Simulation summary

xenotime-type LuPO₄ by PBE0 => mean atomic volume 11.6 Å^3/atom [experiment: volume = 11.40 Å³/atom (diffraction)]
barium yttrium indium telluride (Ba₂YInTe₅) (space group Cmc2₁) by r2SCAN => calculated band gap 1.09 eV [experiment: band gap = 1.36 eV (powder, diffuse reflectance)]
L12 FeNi₃ (space group Pm3̄m) by r2SCAN0 => μ_spin(Fe) 3.63 μ_B, μ_spin(Ni) 1.03 μ_B [experiment: ordered moment = 2.97 μB (for Fe, neutron diffraction), ordered moment = 0.62 μB (for Ni, neutron diffraction)]
B1 PbTe by r2SCAN0 => unit-cell edge length a 6.511 Å [experiment: a = 6.46 Å (cubic, 298 K)]
diamond cubic Si (space group Fd3̄m) by AM05 => frequency of the q = 0 transverse optical mode 509 cm⁻¹, Γ-point LO phonon wavenumber 509 cm⁻¹ [experiment: zone-centre TO phonon = 521 cm⁻¹ (diamond, single crystal, unstressed, Raman), zone-centre LO phonon = 520 cm⁻¹ (diamond, degenerate with TO, Raman)]
BiPS₄ (space group Ibca) by LAK => unit-cell edge length a 11.315 Å, unit cell dimension b 10.801 Å, unit-cell edge length c 20.456 Å [experiment: a = 10.601, b = 11.112, c = 19.661 Å (diffraction, on the paper's own axes)]
Ba (space group Im-3m) by PBEsol => mean atomic volume 58.1 Å^3/atom [experiment: volume = 63.44 Å³/atom (300 K, diffraction)]
ScAlO₃ perovskite (space group Pnma), on the r2SCAN structure by AFQMC, under hydrostatic pressure (remark: in a supercell of 20 atoms, carried to the infinite crystal by the RPA) => bulk modulus B 228 GPa [experiment: bulk modulus = 218 GPa (isothermal equation of state from diffraction to 5.2 GPa)]
wurtzite InN by HSE06+D3 => high-frequency relative permittivity 6.94 [experiment: electronic permittivity = 8.4]
europium indium arsenide (EuIn₂As₂) (space group P6₃/mmc) by r2SCAN => μ_spin(Eu) 6.87 μ_B
BiTeI (space group P3m1) by revPBE (remark: it relaxed far from the starting structure; the highest polar mode's) => frequency of the q = 0 transverse optical mode 142 cm⁻¹
NaCl-type ThN by HSE06 => unit-cell edge length a 5.147 Å [experiment: a = 5.167 Å (X-ray diffraction)]
α-Sm (space group R3̄m) by PBEsol (remark: 4f moments left out) => net magnetic moment μ 0.00 μB/atom
Pb₇O₄(BO₃)Br₃ (space group C2/c) by vdW-DF-cx => formation energy -1.34 eV per atom
C40 CrSi₂ by revPBE => mean atomic volume 12.0 Å^3/atom [experiment: volume = 12.02 Å³/atom (diffraction)]
potassium indium sulfide (KInS₂) (space group C2/c), on the r2SCAN+rVV10 structure by r2SCAN with spin-orbit coupling => calculated band gap 2.69 eV
Na₃Li(SO₄)₂·6H₂O (space group R3c) by rVV10 => mean atomic volume 9.6 Å^3/atom
orthorhombic perovskite SmScO₃ by PBE+D3 (remark: 4f levels left out) => calculated band gap 4.45 eV [experiment: SmScO3 (Pnma): optical gap = 5.55 eV (from extrapolating the direct absorption edge, at an unstated temperature, by spectroscopic ellipsometry, on a film)]
GdCd₄O(BO₃)₃ (space group Cm) by r2SCANh => μ_spin(Gd) 6.86 μ_B
celestine (SrSO₄) by optB88-vdW => unit-cell edge length a 8.371 Å, unit cell dimension b 5.368 Å, unit-cell edge length c 6.894 Å [experiment: a = 8.377, b = 5.35, c = 6.873 Å (diffraction, on the paper's own axes)]
orthorhombic PdSe₂, on the r2SCAN structure by r2SCANh => calculated band gap 0.90 eV [experiment: band gap = 0.4 eV (powder, resistivity)]
Al (space group Fm3̄m) by AM05 => stiffness matrix element C33 128 GPa, stiffness matrix element C44 42.6 GPa, stiffness matrix element C66 42.6 GPa [experiment: C44 = 28.5 GPa (single crystal, 293 K, ultrasonic)]
chalcopyrite CuAlS₂ by r2SCAN => E_coh 4.32 eV per atom
1T-VSe₂ by PBE+D3 (remark: without LO-TO splitting) => highest-frequency Γ mode without LO–TO splitting 355 cm⁻¹
zircon (ZrSiO₄), on the r2SCAN structure by G0W0 from HSE06 => calculated band gap 7.77 eV [experiment: band gap = 6.5 eV (body-centred tetragonal, approximate)]
NaBO₂ (space group R3̄c) by vdW-DF3-opt2 => formation energy -2.39 eV per atom [experiment: formation enthalpy = -977 kJ/mol (298 K)]
brown phase BaNd₂CuO₅ by PBE+D3 => mean atomic volume 14.6 Å^3/atom [experiment: volume = 14.52 Å³/atom (diffraction)]
Na₃WO₄Cl (space group P4/nmm) by PBEsol => formation energy -2.10 eV per atom
barium ruthenium oxide (Ba₄Ru₃O₁₀) (space group Cmce) by r2SCAN => formation energy -2.17 eV per atom
α-Ti by r2SCANh => bulk modulus B 124 GPa [experiment: bulk modulus = 105 GPa]
zinc cobalt oxide (ZnCo₂O₄) (space group Fd3̄m) by PBE => highest Γ phonon frequency (with NAC) 673 cm⁻¹
A15 Mo₃Ga by r2SCAN-L => mean atomic volume 15.2 Å^3/atom [experiment: volume = 15.06 Å³/atom (40 K, diffraction)]